Relaxed structures from a DFT study of Mg on Si's site in GeSi (F-43m); ordered model, neutral

They can include metastable forms, forms that only their symmetry keeps from distorting, and reference structures, such as a clean host or a free molecule. Many lattices were held, and may come from another functional.

A supercell with the defect (32 Ge, 1 Mg and 31 Si atoms, net moment 2 μB), relaxed in r2SCAN:
64
Lattice="0 11.1066 0 -11.1066 0 0 0 0 11.1066" pbc="T T T"
Ge -5.558 0.011 0.003
Ge -2.773 2.781 0.003
Ge -11.104 5.557 0.003
Ge -8.334 8.341 0.003
Mg -9.719 1.396 1.388
Si -4.166 1.396 1.388
Si -6.926 4.188 1.379
Si -1.405 4.188 1.397
Si -9.719 6.949 1.388
Si -4.165 6.949 1.388
Si -6.926 9.71 1.397
Si -1.405 9.71 1.379
Ge -2.773 0.011 2.773
Ge -5.557 2.781 2.773
Ge -8.333 5.557 2.773
Ge -2.791 5.575 2.779
Ge -11.104 8.341 2.773
Ge -5.54 8.324 2.778
Ge -0.087 2.871 2.863
Ge -8.244 11.027 2.863
Si -6.927 1.387 4.18
Si -1.405 1.405 4.18
Si -9.728 4.189 4.18
Si -4.167 4.169 4.162
Si -6.945 6.948 4.162
Si -1.386 6.951 4.161
Si -9.71 9.71 4.181
Si -4.164 9.729 4.161
Ge -11.104 0.011 5.549
Ge -8.334 2.781 5.549
Ge -5.54 0.006 5.567
Ge -2.791 2.786 5.567
Ge -5.555 5.559 5.551
Ge -0.003 5.575 5.567
Ge -8.328 8.324 5.567
Ge -2.776 8.339 5.551
Si -9.719 1.396 6.941
Si -4.165 1.396 6.941
Si -6.945 4.169 6.94
Si -1.386 4.169 6.943
Si -9.719 6.949 6.941
Si -4.165 6.949 6.941
Si -6.945 9.729 6.942
Si -1.386 9.729 6.94
Ge -8.334 0.011 8.333
Ge -2.791 0.005 8.316
Ge -11.104 2.781 8.333
Ge -5.54 2.786 8.315
Ge -8.328 5.575 8.316
Ge -2.776 5.559 8.331
Ge -5.555 8.339 8.331
Ge -0.003 8.324 8.315
Si -6.926 1.405 9.702
Si -1.405 1.387 9.702
Si -9.71 4.188 9.702
Si -4.164 4.169 9.721
Si -1.386 6.948 9.721
Si -6.945 6.951 9.721
Si -9.728 9.71 9.702
Si -4.167 9.729 9.721
Ge -8.244 2.871 11.02
Ge -0.087 11.027 11.02
Ge -5.54 5.575 11.104
Ge -2.791 8.324 11.104

A supercell with the defect (108 Ge, 1 Mg and 107 Si atoms, net moment 2 μB), relaxed in r2SCAN:
216
Lattice="0 16.6599 0 -16.6599 0 0 0 0 16.6599" pbc="T T T"
Ge -5.555 0.001 -0.001
Ge -2.775 2.775 0.002
Ge -11.079 5.58 0.001
Ge 0.001 11.105 -0.001
Ge -13.885 13.885 0.002
Ge -2.809 13.851 0.002
Si -12.475 4.185 1.343
Mg -15.28 1.38 1.397
Si -9.721 1.39 1.387
Si -4.165 1.388 1.389
Si -6.943 4.165 1.387
Si -1.399 4.182 1.39
Si -15.27 6.939 1.387
Si -9.701 6.959 1.384
Si -4.177 6.953 1.383
Si -12.495 9.717 1.387
Si -6.942 9.718 1.385
Si -1.389 9.718 1.389
Si -15.272 12.495 1.389
Si -9.707 12.483 1.383
Si -4.185 12.475 1.392
Si -1.422 15.238 1.382
Si -12.478 15.261 1.391
Si -6.942 15.271 1.389
Ge -8.33 0.003 2.773
Ge -2.779 -0.001 2.777
Ge -11.118 2.784 2.76
Ge -5.555 2.777 2.775
Ge -13.876 5.542 2.76
Ge -8.331 5.555 2.774
Ge -2.794 5.572 2.777
Ge -16.657 8.33 2.774
Ge -11.105 8.329 2.774
Ge -5.559 8.336 2.78
Ge -13.882 11.105 2.775
Ge -8.324 11.101 2.78
Ge -2.778 11.104 2.777
Ge -11.088 13.866 2.777
Ge -5.555 13.882 2.777
Ge -0.001 13.88 2.777
Ge -0.11 2.856 2.887
Ge -13.804 16.55 2.887
Si -12.478 1.386 4.176
Si -6.942 1.388 4.165
Si -1.422 1.394 4.199
Si -15.274 4.182 4.176
Si -9.724 4.162 4.158
Si -4.165 4.163 4.165
Si -12.498 6.936 4.158
Si -6.943 6.94 4.164
Si -1.386 6.943 4.163
Si -15.272 9.718 4.165
Si -9.72 9.717 4.164
Si -4.165 9.717 4.165
Si -12.497 12.495 4.165
Si -6.942 12.495 4.165
Si -1.389 12.493 4.165
Si -15.266 15.238 4.199
Si -9.717 15.274 4.163
Si -4.167 15.271 4.165
Ge -11.108 5.552 5.549
Ge -11.088 0 5.571
Ge -5.555 -0.001 5.554
Ge -0.001 -0.001 5.556
Ge -13.885 2.775 5.552
Ge -8.331 2.779 5.55
Ge -2.809 2.775 5.586
Ge -5.555 5.554 5.553
Ge 0 5.572 5.571
Ge -13.881 8.329 5.55
Ge -8.33 8.329 5.553
Ge -2.777 8.33 5.554
Ge -11.105 11.105 5.553
Ge -5.552 11.107 5.554
Ge -0.001 11.104 5.554
Ge -13.885 13.851 5.586
Ge -8.33 13.882 5.554
Ge -2.776 13.884 5.552
Si -15.272 1.388 6.942
Si -12.495 4.165 6.94
Si -6.942 4.166 6.941
Si -1.388 4.163 6.942
Si -9.719 6.941 6.939
Si -4.164 6.94 6.94
Si -12.494 9.718 6.941
Si -6.942 9.718 6.94
Si -1.389 9.717 6.942
Si -9.72 12.496 6.94
Si -4.164 12.496 6.941
Si -12.497 15.272 6.942
Si -6.942 15.271 6.942
Si -1.389 15.271 6.943
Si -9.707 1.394 6.954
Si -4.185 1.384 6.962
Si -15.266 6.953 6.954
Si -15.276 12.475 6.962
Ge -13.882 0.001 8.332
Ge -2.778 -0.001 8.332
Ge -11.106 2.779 8.332
Ge -5.561 2.779 8.338
Ge 0.001 2.777 8.332
Ge -13.881 5.554 8.332
Ge -8.33 5.555 8.328
Ge -2.777 5.554 8.331
Ge -11.105 8.33 8.328
Ge -5.553 8.33 8.329
Ge -0.004 8.336 8.336
Ge -13.881 11.098 8.338
Ge -8.33 11.107 8.329
Ge -2.777 11.107 8.329
Ge -11.105 13.883 8.331
Ge -5.552 13.883 8.329
Ge -0.001 13.882 8.332
Ge -8.324 16.656 8.336
Si -12.495 1.389 9.72
Si -6.942 1.392 9.718
Si -1.389 1.388 9.719
Si -15.27 4.165 9.72
Si -9.716 4.168 9.718
Si -4.164 4.166 9.719
Si -12.492 6.943 9.718
Si -6.941 6.942 9.717
Si -1.387 6.94 9.72
Si -15.268 9.718 9.718
Si -9.718 9.719 9.717
Si -4.163 9.718 9.718
Si -12.494 12.496 9.719
Si -6.942 12.496 9.718
Si -1.389 12.495 9.719
Si -15.272 15.271 9.719
Si -9.72 15.273 9.72
Si -4.165 15.271 9.719
Ge -16.657 0.003 11.106
Ge -11.105 0.002 11.108
Ge -13.88 2.78 11.109
Ge -8.321 2.779 11.097
Ge -2.774 2.779 11.107
Ge -16.657 5.555 11.108
Ge -11.104 5.555 11.104
Ge -5.551 5.555 11.107
Ge -13.881 8.339 11.097
Ge -8.329 8.331 11.106
Ge -2.777 8.329 11.107
Ge -11.105 11.109 11.107
Ge -5.553 11.107 11.106
Ge -0.004 11.101 11.101
Ge -13.881 13.886 11.107
Ge -8.33 13.883 11.107
Ge -2.777 13.882 11.106
Ge -5.559 16.656 11.101
Si -15.27 1.39 12.497
Si -9.701 1.393 12.477
Si -4.177 1.394 12.483
Si -12.49 4.17 12.494
Si -6.941 4.168 12.493
Si -1.382 4.162 12.5
Si -9.718 6.942 12.494
Si -4.162 6.941 12.496
Si -15.267 6.959 12.477
Si -12.492 9.719 12.493
Si -6.941 9.719 12.495
Si -1.387 9.717 12.496
Si -15.266 12.483 12.483
Si -9.719 12.498 12.496
Si -4.164 12.496 12.497
Si -12.498 15.278 12.5
Si -6.943 15.273 12.496
Si -1.386 15.274 12.493
Ge -13.876 0.017 13.894
Ge -8.331 0.002 13.882
Ge -2.794 0 13.865
Ge -16.643 2.784 13.894
Ge -11.079 2.775 13.856
Ge -5.555 2.779 13.882
Ge -13.885 5.58 13.856
Ge -8.327 5.555 13.881
Ge -2.772 5.552 13.885
Ge -16.657 8.329 13.882
Ge -11.104 8.333 13.881
Ge -5.551 8.33 13.882
Ge -13.881 11.105 13.882
Ge -8.33 11.109 13.882
Ge -2.777 11.105 13.882
Ge -11.108 13.888 13.885
Ge -5.555 13.883 13.882
Ge 0 13.866 13.865
Si -12.475 1.434 15.251
Si -6.943 1.389 15.271
Si -1.399 1.386 15.255
Si -15.226 4.185 15.251
Si -9.717 4.17 15.267
Si -4.164 4.165 15.272
Si -12.49 6.943 15.267
Si -6.941 6.943 15.269
Si -1.382 6.936 15.275
Si -15.27 9.717 15.271
Si -9.716 9.719 15.269
Si -4.164 9.718 15.271
Si -12.495 12.496 15.272
Si -6.942 12.496 15.271
Si -1.388 12.495 15.274
Si -15.274 15.261 15.255
Si -9.724 15.278 15.275
Si -4.165 15.272 15.274
Ge -13.837 2.823 16.613
Ge -0.11 16.55 16.58
Ge -11.118 0.017 16.653
Ge -8.332 2.78 16.657
Ge -16.643 5.542 16.653
Ge -5.555 5.554 16.658
Ge -13.88 8.328 16.657
Ge -8.321 8.339 16.657
Ge -2.774 8.329 16.658
Ge -11.106 11.105 16.658
Ge -5.561 11.098 16.657
Ge -8.331 13.886 16.658

A supercell with the defect (32 Ge, 1 Mg and 31 Si atoms, net moment 2 μB), relaxed in HSE06 with r2SCAN's correction to the forces for the k-mesh:
64
Lattice="0 11.0927 0 -11.0927 0 0 0 0 11.0927" pbc="T T T"
Ge -5.549 0.007 0.001
Ge -2.77 2.771 0.002
Ge -11.087 5.543 0.001
Ge -8.322 8.323 0.002
Mg -9.698 1.395 1.378
Si -4.161 1.386 1.387
Si -6.913 4.179 1.377
Si -1.403 4.174 1.391
Si -9.707 6.931 1.387
Si -4.16 6.933 1.387
Si -6.918 9.69 1.391
Si -1.41 9.683 1.386
Ge -2.773 0.003 2.771
Ge -5.549 2.772 2.767
Ge -8.32 5.544 2.767
Ge -2.786 5.559 2.775
Ge -11.09 8.32 2.771
Ge -5.533 8.307 2.774
Ge -0.098 2.862 2.871
Ge -8.231 10.994 2.871
Si -6.918 1.382 4.176
Si -1.41 1.387 4.183
Si -9.711 4.175 4.176
Si -4.162 4.155 4.158
Si -6.937 6.93 4.158
Si -1.386 6.931 4.159
Si -9.706 9.683 4.183
Si -4.162 9.707 4.159
Ge -11.09 0.003 5.546
Ge -8.322 2.771 5.543
Ge -5.546 5.546 5.543
Ge -2.771 8.322 5.545
Ge -5.534 -0.001 5.559
Ge -2.787 2.777 5.56
Ge -0.001 5.559 5.559
Ge -8.316 8.306 5.56
Si -9.707 1.386 6.934
Si -4.16 1.385 6.933
Si -6.936 4.157 6.931
Si -1.384 4.155 6.936
Si -9.707 6.933 6.933
Si -4.161 6.932 6.935
Si -6.938 9.709 6.936
Si -1.386 9.707 6.935
Ge -8.32 0.007 8.322
Ge -2.786 -0.001 8.307
Ge -11.087 2.772 8.322
Ge -5.529 2.779 8.302
Ge -2.77 5.546 8.319
Ge -8.314 5.563 8.303
Ge -5.546 8.323 8.319
Ge -0.001 8.307 8.307
Si -6.913 1.397 9.686
Si -1.403 1.382 9.691
Si -9.697 4.179 9.686
Si -4.158 4.157 9.709
Si -6.936 6.935 9.709
Si -1.384 6.93 9.711
Si -9.711 9.69 9.691
Si -4.163 9.709 9.711
Ge -8.223 2.87 10.996
Ge -0.098 10.994 11.004
Ge -5.529 5.563 11.087
Ge -2.787 8.306 11.089

A supercell with the defect (32 Ge, 1 Mg and 31 Si atoms, net moment 2 μB), relaxed in PBEsol with r2SCAN's correction to the forces for the k-mesh:
64
Lattice="0 11.1205 0 -11.1205 0 0 0 0 11.1205" pbc="T T T"
Ge -5.565 0 0.006
Ge -2.775 2.776 0.004
Ge -5.548 5.572 0
Ge 0 5.556 0.006
Ge -8.345 8.346 0.004
Mg -9.726 1.394 1.386
Si -4.171 1.389 1.391
Si -6.935 4.185 1.39
Si -1.411 4.187 1.405
Si -9.732 6.95 1.391
Si -4.171 6.95 1.39
Si -6.933 9.71 1.405
Si -1.402 9.719 1.376
Ge -2.771 0.006 2.775
Ge -5.564 2.773 2.781
Ge -8.346 5.556 2.78
Ge -2.795 5.578 2.783
Ge -5.543 8.325 2.783
Ge -11.115 8.35 2.775
Ge -0.075 2.865 2.854
Ge -8.256 11.044 2.855
Si -6.934 1.375 4.19
Si -1.402 1.405 4.182
Si -9.745 4.187 4.19
Si -4.172 4.166 4.168
Si -6.954 6.949 4.168
Si -1.385 6.954 4.166
Si -9.716 9.718 4.182
Si -4.166 9.735 4.165
Ge -11.115 0.006 5.55
Ge -8.345 2.776 5.554
Ge -2.793 2.781 5.573
Ge -5.563 5.557 5.561
Ge -0.003 5.578 5.576
Ge -8.339 8.328 5.573
Ge -2.778 8.343 5.558
Ge -5.543 11.118 5.576
Si -1.385 9.735 6.946
Si -9.732 1.389 6.95
Si -4.171 1.39 6.951
Si -6.957 4.164 6.952
Si -1.388 4.166 6.952
Si -9.73 6.949 6.951
Si -4.171 6.95 6.951
Si -6.954 9.733 6.952
Ge -8.347 0 8.344
Ge -5.548 2.78 8.328
Ge 0 2.773 8.344
Ge -8.34 5.572 8.329
Ge -2.78 5.557 8.343
Ge -5.563 8.34 8.343
Ge -0.003 8.325 8.323
Ge -2.795 11.117 8.323
Si -6.935 1.391 9.715
Si -1.41 1.375 9.714
Si -9.73 4.185 9.715
Si -4.172 4.164 9.737
Si -6.957 6.949 9.737
Si -1.388 6.949 9.734
Si -9.745 9.711 9.713
Si -4.172 9.733 9.734
Ge -8.245 2.876 11.025
Ge -0.075 11.045 11.036
Ge -2.793 8.328 11.119
